Cr3Fe3Ni2C2 (P-4m2, no. 115), uniaxial [110] strain of -1.6% by GGA-PBEsol (remark: doubtful) => volume 10.3 Å³ per atom
FePtPdNi (Pmmm, no. 47), -2.4% isotropic strain within the (100) plane by EAM (force field) => energy relative to the unstrained cell 5.723 meV/atom, mean in-plane stress, positive in tension -3.248 GPa
Ti4InAlC2 (P-6m2, no. 187) by r²SCAN => density of states within about 0.2 eV of the Fermi level 0.293 states/eV per atom
BaPtBi (P213, no. 198) by PET-OMat-S (machine-learned potential) => shear modulus (Hill average) 10.18 GPa, Young's modulus (Hill average) 28.48 GPa, elastic constant C11 60.25 GPa, elastic constant C12 40.34 GPa, elastic constant C44 10.34 GPa, Poisson's ratio (Hill average) 0.399
Sr3Nb2ZrO9 (P-3m1, no. 164) by SevenNet-l3i5 (machine-learned potential) => energy of formation -2.89 eV per atom
ordered W0.5Mo0.5Te2 (Cm, no. 8), at 1 GPa by PBE+D3(BJ) (remark: without LO-TO splitting) => top optical phonon 279 cm⁻¹
PbSi4Ge5 (I-4m2, no. 119) by GFN1-xTB (tight binding) => elastic constant C33 100.7 GPa, elastic constant C44 36.15 GPa, Poisson's ratio (Hill average) 0.305, longitudinal speed of sound in a polycrystal 4.905 km/s, transverse speed of sound in a polycrystal 2.598 km/s, elastic Debye temperature 296.8 K
In3GaN3As (P3m1) by r²SCAN => energy of formation 0.01 eV per atom
ordered Mg0.5Zn0.5Cl2 (P-4m2, no. 115), uniaxial [110] strain of +2% by r2SCAN+D3(BJ) => theoretical smallest direct gap 4.798 eV
TiSiTe, 2D sheet, fixed ZrSiTe cell by GGA-PBEsol (remark: without LO-TO splitting) => top optical phonon 341 cm⁻¹
wurtzite MgO (P63mc), +1.8% shear strain between [1-100] and [0001] by GGA-PBE => lowest optical phonon at the zone centre (negative if imaginary) 186.8 cm⁻¹, mean electronic relative permittivity 2.983, long-wavelength refractive index (mean over directions) 1.727 [observed: unstrained MgO (Fm-3m): electronic permittivity 2.95 (square of refractive index), refractive index 1.736 (mean index)]
BaRbFe4As4 (Cmmm), spins alternating (001) planes by LDA => density of states at the Fermi level 0.648 states/eV per atom, largest spin moment on one atom 1.007 μB
BeHgS2 (P4/mmm, no. 123) by PET-MAD-S 1.6 (machine-learned potential) => shear modulus (Hill average) 36.85 GPa, Young's modulus (Hill average) 96.81 GPa, elastic constant C11 142.2 GPa, elastic constant C12 51.62 GPa, elastic constant C13 62.31 GPa, elastic constant C33 143.6 GPa
ordered SnS0.5Se1.5 (P3m1, no. 156), +2% biaxial strain in (0001), no Poisson relaxation by PBE+D3(BJ) => energy relative to the unstrained cell 8.102 meV/atom, mean in-plane stress, positive in tension 2.503 GPa
Hf2ZrCN2 (P3m1, no. 156) by PET-OMAD-S (machine-learned potential) => shear modulus (Hill average) 154.4 GPa, Young's modulus (Hill average) 381.3 GPa, elastic constant C11 437.9 GPa, elastic constant C12 129.6 GPa, elastic constant C13 155.1 GPa, elastic constant C33 398.6 GPa
ordered CdS0.5Se0.5 (Cm, no. 8) by GGA-PBEsol => theoretical band gap 0.73 eV
ScIn2AlO6 (R3) by GGA-PBE (remark: doubtful: it includes the strain energy of another functional's geometry) => energy of formation -2.31 eV per atom
InGaAlAs3 (Cm, no. 8), uniaxial [001] strain of -0.5% by GGA-PBEsol => longest distance from As to its first shell of neighbours 2.635 Å, mean transverse strain 0.169 %
Ti3MoSi8 (C222), +1% biaxial strain in the (001) plane, other dimensions held by GGA-PBEsol => mean distance to the nearest neighbour 2.514 Å, shortest distance from Si to its first shell of neighbours 2.499 Å, longest distance from Si to its first shell of neighbours 3.209 Å
ordered Na0.5Li0.5Se (P63/mmc, no. 194) by r²SCAN => lattice constant a 4.488 Å, lattice constant c 10.22 Å, density 3.498 g/cm³, mean distance to the nearest neighbour 2.681 Å
ordered MgS0.5Se0.5 (P-4m2, no. 115), +2.4% isotropic strain within the (001) plane by HSE06@PBE => theoretical band gap 3.63 eV
Ag2PbSnS4 (C2/m, no. 12), uniaxial [100] strain of -1.6% by PBE+D3 => theoretical band gap 0.00 eV
wurtzite CdS (P63mc) by HSE06@PBE => theoretical smallest direct gap 1.997 eV [observed: band gap 2.5 eV (298 K)]
Cs6Cl5Br (Cmmm, no. 65) by revPBE => theoretical band gap 5.17 eV
WO3 (Pm-3m) by GGA-PBEsol => lowest optical phonon at the zone centre (negative if imaginary) -244.0 cm⁻¹
In2AlN3 (P3m1, no. 156), +2% isotropic strain within the (0001) plane by PBEsol+D3 => mean electron mass 0.08 electron masses
ordered InP0.5As0.5 (P-4m2, no. 115), uniaxial [100] strain of +3% by HSE06 => theoretical band gap 0.30 eV
Hf2ZrNi3Si3 (P21/m, no. 11) by GGA-PBE => lattice constant a 6.371 Å, lattice constant b 3.829 Å, lattice constant c 10.88 Å, β of the conventional cell 90.20 °
indium monotelluride (Fm-3m, no. 225), +0.5% isotropic strain within the (001) plane by GGA-PBE => density of states within about 0.2 eV of the Fermi level 0.507 states/eV per atom, energy relative to the unstrained cell 0.326 meV/atom, mean in-plane stress, positive in tension 0.324 GPa
copper(I) oxide (Pn-3m, no. 224), at 3 GPa by GW (G₀W₀@PBEsol) => theoretical smallest direct gap 1.222 eV [observed: Cu2O (cuprite, Pn-3m) at ambient pressure: band gap 2.17 eV]
W8CoPtSi2 (P422, no. 89) by revPBE (remark: doubtful: it includes the strain energy of another functional's geometry) => energy of formation -0.04 eV per atom
SrMnB3O7 (Cmme, no. 67) by PBE+U => volume 9.5 Å³ per atom